{"formula": "LiNaSiH6", "sg": "P-31c", "xc": "r2SCAN", "formation energy per atom [eV atom⁻¹]": -0.17}
{"formula": "MnAg2F6", "sg": "P-3m1", "xc": "r2SCAN", "net magnetic moment μ [μB per atom]": 0.00}
{"formula": "TlCs", "sg": "I4/mmm", "xc": "PBE", "volume per atom [A^3/atom]": 52.9}
{"formula": "PtPdBr4", "sg": "P4_1", "xc": "HSE06+D3", "formation energy per atom [eV atom⁻¹]": -0.35}
{"formula": "PbMgRb2", "sg": "P4/nmm", "xc": "r2SCAN", "mass density [g/cm3]": 3.43, "cohesive energy (E_coh) [eV atom⁻¹]": 1.69, "Fermi-level density of states [per eV per atom]": 0.78}
{"formula": "GaZnSc6", "sg": "Fm-3m", "xc": "r2SCAN", "net magnetic moment μ [μB per atom]": 0.36}
{"formula": "CuCs3O3", "sg": "Cmcm", "xc": "r2SCAN", "volume per atom [A^3/atom]": 24.9}
{"formula": "CuZr6As2", "sg": "P-62m", "xc": "r2SCAN", "volume per atom [A^3/atom]": 19.8}
{"formula": "CsTl2LuF6", "sg": "Pc", "xc": "PBE", "net magnetic moment μ [μB per atom]": 0.00}
{"formula": "LiAuB2S5", "sg": "C2221", "xc": "r2SCAN", "net magnetic moment μ [μB per atom]": 0.00}
{"formula": "CdV2O4", "sg": "I41/amd", "xc": "PBE", "mass density [g/cm3]": 5.59, "E_hull (compound itself excluded from the hull) [meV per atom]": 131, "cohesive energy (E_coh) [eV atom⁻¹]": 5.32, "lab value": "CdV2O4 (Fd-3m): density = 5500 kg/m³"}
{"formula": "Fe7Co4Si5", "sg": "Amm2", "xc": "PBE", "mass density [g/cm3]": 7.29, "E_hull (compound itself excluded from the hull) [meV per atom]": 23, "cohesive energy (E_coh) [eV atom⁻¹]": 5.22, "Fermi-level density of states [per eV per atom]": 0.35}
{"formula": "RhCo2Cl6", "sg": "Pnnm", "xc": "r2SCAN+rVV10", "largest atom-resolved magnetic moment [Bohr magnetons]": 2.51, "μ0M [T]": 0.00, "energy by which FM order is favored over the best competing order [meV per magnetic atom]": -17}
{"formula": "InAg3K2Te4", "sg": "P4_2/nnm", "xc": "HSEsol", "theoretical band gap Eg [eV]": 1.33}
{"formula": "orthorhombic MgSiN2", "sg": "Pna21", "xc": "DD-r2SCANH", "DD-r²SCANH Eg(min. direct) − Eg(fundamental) [eV]": 0.45}
{"formula": "hexagonal tantalum diboride", "xc": "r2SCAN", "incompressibility [GPa]": 317, "lab value": "bulk modulus = 336.3 GPa (AlB2-type hexagonal, powder, equation of state from high-pressure X-ray diffraction)"}